{"formula": "Sc₈MgC₅", "sg": "No. 12", "xc": "r2SCAN", "remark": "the magnetic order is undecided", "largest atomic moment [μB]": 0.05, "magnetisation [T]": 0.06, "size of the spin polarisation at Fermi level [%]": 17}
{"formula": "Bi₈NiSi₇O₂₈", "sg": "No. 1", "xc": "r2SCAN", "largest atomic moment [μB]": 1.92, "magnetisation [T]": 0.00, "lead of parallel spins over the best other order [meV per magnetic atom]": -5}
{"formula": "Ag₈Al₇RhTe₁₆", "sg": "No. 82", "xc": "HSEsol", "largest atomic moment [μB]": 1.05, "magnetisation [T]": 0.02}
{"formula": "hexavanadium tridecaoxide", "sg": "No. 12", "xc": "r2SCAN", "remark": "the magnetic order is undecided", "largest atomic moment [μB]": 0.75, "magnetisation [T]": 0.22, "size of the spin polarisation at Fermi level [%]": 100, "lead of parallel spins over the best other order [meV per magnetic atom]": 1}
{"formula": "Hf₃Co", "sg": "No. 63", "xc": "r2SCAN", "remark": "the magnetic order is undecided", "largest atomic moment [μB]": 0.87, "magnetisation [T]": 0.00, "size of the spin polarisation at Fermi level [%]": 0.00, "lead of parallel spins over the best other order [meV per magnetic atom]": -29}
{"formula": "Fe₁₁O₁₂", "sg": "No. 2", "xc": "r2SCAN+U", "largest atomic moment [μB]": 3.88, "magnetisation [T]": 0.00, "lead of parallel spins over the best other order [meV per magnetic atom]": -52}
{"formula": "gamma-nickel orthosilicate", "measured": "Ni2SiO4 (Pnma): ordered moment 2.08 μB (for Ni, the larger of two sites' moments, at 2 K, by neutron diffraction, on a powder)", "xc": "r2SCAN+U", "largest atomic moment [μB]": 1.70, "magnetisation [T]": 0.00, "lead of parallel spins over the best other order [meV per magnetic atom]": -2}
{"formula": "LuZnFeO4", "sg": "P2/m", "xc": "HSE06", "largest atomic moment [μB]": 3.91, "magnetisation [T]": 0.00, "lead of parallel spins over the best other order [meV per magnetic atom]": -92}
{"formula": "Ba6Mg7", "sg": "R-3m", "xc": "r2SCAN", "largest atomic moment [μB]": 0.18, "magnetisation [T]": 0.00, "size of the spin polarisation at Fermi level [%]": 0.00, "lead of parallel spins over the best other order [meV per magnetic atom]": -11}
{"formula": "W₂MnB₂", "sg": "No. 127", "xc": "r2SCAN", "largest atomic moment [μB]": 2.43, "magnetisation [T]": 0.00, "size of the spin polarisation at Fermi level [%]": 0.00, "lead of parallel spins over the best other order [meV per magnetic atom]": -37}
{"formula": "pyrochlore Lu2V2O7", "sg": "Fd-3m", "measured": "ordered moment 0.97 μB (powder, for V, 5 K, SQUID saturation moment per V), net moment 0.176 μB/atom (at 5 K, by magnetisation measurements, on a polycrystal)", "xc": "r2SCAN+U", "largest atomic moment [μB]": 0.84, "magnetisation [T]": 0.19, "lead of parallel spins over the best other order [meV per magnetic atom]": 5.9}
{"formula": "Mg₄Mn₅Te₃O₁₈", "sg": "No. 2", "xc": "r2SCAN+U", "remark": "the magnetic order is undecided", "largest atomic moment [μB]": 4.18, "magnetisation [T]": 0.17, "lead of parallel spins over the best other order [meV per magnetic atom]": -9}
{"formula": "MgNi3C", "sg": "Pm-3m", "xc": "r2SCAN", "remark": "the magnetic order is undecided", "largest atomic moment [μB]": 0.17, "magnetisation [T]": 0.12, "size of the spin polarisation at Fermi level [%]": 66, "lead of parallel spins over the best other order [meV per magnetic atom]": 2}
{"formula": "URuGa5", "sg": "P4/mmm", "xc": "r2SCAN", "largest atomic moment [μB]": 2.23, "magnetisation [T]": 0.00, "size of the spin polarisation at Fermi level [%]": 0.00, "lead of parallel spins over the best other order [meV per magnetic atom]": -156}
{"formula": "ZnCo₇B₁₆O₃₂", "sg": "No. 5", "xc": "r2SCAN+U", "largest atomic moment [μB]": 2.63, "magnetisation [T]": 0.08, "lead of parallel spins over the best other order [meV per magnetic atom]": -5}
{"formula": "Sr3LaCr2Mo2O12", "sg": "Pm", "xc": "r2SCAN", "largest atomic moment [μB]": 2.21, "magnetisation [T]": 0.15, "size of the spin polarisation at Fermi level [%]": 100, "lead of parallel spins over the best other order [meV per magnetic atom]": 52}
{"formula": "Pd₃SnP₁₆F₄₈", "sg": "No. 160", "xc": "r2SCAN+rVV10", "remark": "the magnetic order is undecided", "largest atomic moment [μB]": 0.51, "magnetisation [T]": 0.02}
{"formula": "perovskite calcium manganite", "sg": "No. 62", "measured": "ordered moment 2.7 μB (perovskite, for Mn, 97% of Mn as Mn4+)", "xc": "r2SCAN+U", "largest atomic moment [μB]": 2.53, "magnetisation [T]": 0.00, "lead of parallel spins over the best other order [meV per magnetic atom]": -19.9}
{"formula": "LaMoO4", "sg": "C2/c", "xc": "r2SCAN", "largest atomic moment [μB]": 0.44, "magnetisation [T]": 0.00, "lead of parallel spins over the best other order [meV per magnetic atom]": -2}
{"formula": "schafarzikite-type CoSb₂O₄", "measured": "ordered moment 3.73 μB (for Co, neutron powder diffraction)", "xc": "r2SCAN+U", "largest atomic moment [μB]": 2.61, "magnetisation [T]": 0.00, "lead of parallel spins over the best other order [meV per magnetic atom]": -5}
{"formula": "CaMn₂Ge₂", "sg": "No. 139", "measured": "ordered moment 2.7 μB (for Mn, 2 K, neutron diffraction)", "xc": "r2SCAN", "largest atomic moment [μB]": 3.68, "magnetisation [T]": 0.00, "size of the spin polarisation at Fermi level [%]": 0.00, "lead of parallel spins over the best other order [meV per magnetic atom]": -185}
{"formula": "La₂FeGaO₆", "sg": "No. 14", "xc": "r2SCAN+U", "largest atomic moment [μB]": 3.93, "magnetisation [T]": 0.00, "lead of parallel spins over the best other order [meV per magnetic atom]": -175}
{"formula": "Nd4SmN4", "sg": "C2/m", "xc": "r2SCAN", "remark": "4f moments left out", "largest atomic moment [μB]": 0.02, "magnetisation [T]": 0.03, "size of the spin polarisation at Fermi level [%]": 10}
{"formula": "L10 CoPt", "sg": "No. 123", "measured": "ordered moment 1.7 μB (for Co, on a powder), net moment 1.2 μB/atom", "xc": "r2SCAN+rVV10", "largest atomic moment [μB]": 2.19, "magnetisation [T]": 1.08, "size of the spin polarisation at Fermi level [%]": 58, "lead of parallel spins over the best other order [meV per magnetic atom]": 25}